Computed values

We ran GGA-PBEsol on CaMg₂NAs (P4/mmm, #123) (on the lattice of CaMg2NSb) and found that its calculated band gap is 0.00 eV.
We ran r²SCAN on Ga2BN2P (Imm2) (-1% uniaxial strain along [001]) and found that its calculated band gap is 1.70 eV.
In experiments on Mg0.25Zn0.75O (alloy, wurtzite, P63mc), the band gap is 3.8 eV (film, 300 K, optical absorption). We ran optB88-vdW on ordered Mg₀.₂₅Zn₀.₇₅O (Cmmm, #65) and found that its calculated band gap is 1.47 eV.
When Pb₃SnS₄ (C2/m, #12) is calculated with HSE, the calculated band gap is 0.60 eV.
We ran HSE on KAgF₆ (R3̄m, #166) (at 6 GPa) and found that its calculated band gap is 3.25 eV.
We ran r²SCAN on Y₂ZnIn (Fm3̄m, #225) (+0.5% biaxial strain in the (110) plane) and found that its calculated band gap is 0.00 eV.
We ran mTASK on BeZnTe2 (P-4m2) (+1.5% uniaxial strain along [001]) and found that its calculated band gap is 2.63 eV.
When TiSi₃C₄ (P3m1, #156) (+0.8% uniaxial strain along [0001]) is calculated with DD-RSH-CAM, the calculated band gap is 1.61 eV.
When CaMg₂Al₆C₆ (P3̄1m, #162) is calculated with LDA, the calculated band gap is 1.56 eV.
When InGaTe₃ (Cmc2₁, #36) (+3% uniaxial strain along [100]) is calculated with HSE06+D3(BJ), the calculated band gap is 0.85 eV.
When CaCuAsN (P4/nmm, #129) is calculated with HSE03, the calculated band gap is 0.00 eV.
We ran rSCAN on Cu₂ZnHfS₄ (I4̄2m, #121) and found that its calculated band gap is 1.48 eV.
When ZnInAlSe₂S₂ (C2, #5) is calculated with MS1, the calculated band gap is 2.19 eV.
In experiments on AgInO2 (R-3m), the band gap is 1.92 eV (α, delafossite). We ran DSH on delafossite AgInO₂ (R3̄m, #166) and found that its calculated band gap is 2.32 eV.
When MoC (NaCl type, Fm-3m) at ambient pressure is measured, the band gap is 0 eV (a metal, no gap). When γ'-MoC (P63/mmc) (at 8 GPa) is calculated with PBEsol+DMFT, the calculated band gap is 0.00 eV.
When CsRbNaP (P6₃mc, #186) is calculated with HSE, the calculated band gap is 0.82 eV.
When HfTi₃CN₃ (Pm3̄m, #221) (on the lattice of HfZr3CN3) is calculated with LDA, the calculated band gap is 0.00 eV.
We ran LDA on In₆S₂Se₂Te₅ (C2/m, #12) (on the lattice of Sb6S2Se2Te5) and found that its calculated band gap is 0.00 eV.
When Cs₂AgCl₇ (I4/mmm, #139) (+2.4% uniaxial strain along [001]) is calculated with r²SCAN, the calculated band gap is 1.13 eV.
When In₄Ga₃P₃As₄ (R3m, #160) (+3% uniaxial strain along [0001], other dimensions held) is calculated with PBE0, the calculated band gap is 1.03 eV.
When InAl₂NAs₂ (Cm, #8) is calculated with MS-B86bl, the calculated band gap is 0.00 eV.
We ran r²SCAN on ordered GeS₀.₂Se₀.₄Te₀.₄ (I4mm, #107) and found that its calculated band gap is 0.40 eV.
When TiHf2Nb3C3 (R3) is calculated with r2SCAN+SOC, the calculated band gap is 0.00 eV.
We ran DSH on Bi2STeCl2 (P3m1) (+2% uniaxial strain along [0001]) and found that its calculated band gap is 1.90 eV.